First-principles data

Calculations on ordered Mg0.25Zn0.75S0.25Te0.75 [No. 160] with LDA yield a direction-averaged hole mass mh (harmonic mean) of 0.261 mₑ.
With HSE12s, we obtain for RbFeI3 [No. 194] (↑↓↑↓ spin order) a largest on-site spin moment of 3.638 μB.
With r²SCAN, we obtain for TiV2NbO8 [No. 10] (under 5 GPa) a near-Fermi-level density of states (DOS, window half-width ≈ 0.4 eV) of 0.410 states/eV per atom, a spin polarisation in the vicinity of the Fermi level of 95.04 % and a largest on-site spin moment of 1.428 μB.
With PBEsol, we obtain for Cd7S6Te [No. 166] a computed energy band gap of 0.0 eV.
With TM, we obtain for SnC [P-6m2] (remark: doubtful: it includes the strain energy of another functional's geometry) a formation enthalpy of 1.4 eV atom⁻¹.
Calculations on LiBa4Nb3O12 [No. 229] with GW (G0W0@r2SCAN) yield a strong-absorption edge at α = 10 × 10⁴ cm⁻¹ of 4.474 eV, a reflectivity at 589 nm of 13.78 %, a refractive index at a wavelength of 589 nm of 2.180, an extinction coefficient at 589 nm of 0.000, a refractive index at a wavelength of 193 nm of 2.628 and an extinction coefficient at 193 nm of 1.369.
Calculations on LaNi2AsN [No. 63] (+3% shear deformation between [001] and [010]) with PBEsol+DMFT yield a largest lasting magnetic moment of any d shell in the paramagnetic regime of 0.117 μB, a maximum equal-time d-shell moment of 1.057 μB and a mass enhancement m*/m of 1.412.
Calculations on Li2BaAsP [I4mm] with PBEsol yield a formation enthalpy of -0.9 eV atom⁻¹.
With SevenNet-0 (machine-learned potential), we obtain for Mo2Ru3IrCo2 [No. 25] a cell volume per atom of 14 Å³ per atom.
Calculations on UFe4Si4 [I4/m] (+2.4% biaxial strain in the (001) plane) with PBEsol+SOC (remark: not the ground state) yield a net magnetic moment μ of 0.2 μ_B/atom.
Calculations on Pd5Au [No. 12] with HSE06 yield a near-Fermi-level density of states (DOS, window half-width ≈ 0.2 eV) of 0.988 states/eV per atom.
With r²SCAN, we obtain for BaSrCo4P8 [P4/mmm] (+3% biaxial strain in the (001) plane, other dimensions held) an avg. NN distance rNN of 2.336 Å, a minimum first-shell coordination distance d_min of Co of 2.191 Å and a maximum first-shell bond length around cobalt of 2.205 Å.
Calculations on Na2InBiI6 [No. 146] with LDA yield a CBM effective mass of 0.81 mₑ.
Calculations on Ba2CaMnO6 [No. 225] with PBEsol+DMFT yield a largest lasting magnetic moment of any d shell in the paramagnetic regime of 1.195 μB, a maximum equal-time d-shell moment of 2.138 μB and a mass enhancement m*/m of 1.771.
With r2SCAN+rVV10, we obtain for Ba3CoC4 [No. 12] a computed energy band gap of 0.0 eV.
With HSE06, we obtain for ordered Cd0.5Hg0.5S [No. 33] (-1.5% equibiaxial strain in (001)) a maximum first-shell bond length around mercury of 2.552 Å and a lattice strain perpendicular to the (001) planes of 1.325 %.
Calculations on ScPO4 [Cmcm] with evGW0@r2SCAN yield a computed energy band gap of 7.1 eV. Experimentally, ScPO4 (I41/amd) has an optical gap of 7.0 eV (single crystal, excitonic).
Calculations on NiAs-type ScTe [No. 194] (+0.75% shear deformation between [1-100] and [11-20]) with r²SCAN yield an avg. NN distance rNN of 2.951 Å, a minimum first-shell coordination distance d_min of Sc of 2.951 Å and a maximum first-shell bond length around scandium of 2.956 Å.
With PBEsol, we obtain for KHTeO3 [No. 2] a CBM effective mass of 0.99 mₑ.
Calculations on ordered Mg0.25Hg0.75S [No. 160] (+3% equibiaxial strain in (11-20)) with r²SCAN yield a cell volume per atom of 26 Å³ per atom.
With r²SCAN, we obtain for TaVMoGa4 [No. 119] a cell volume per atom of 15 Å³ per atom.
Calculations on LuSe2 [No. 59] with HSE06 yield a computed energy band gap of 0.0 eV.
With r²SCAN, we obtain for Sc4CoCu3 [No. 123] (remark: doubtful) a largest on-site spin moment of 1.321 μB.
Calculations on Nb3Ru3Ga2 [R3m] with PET-MAD-S 1.6 (machine-learned potential) yield a K0 of 201 GPa.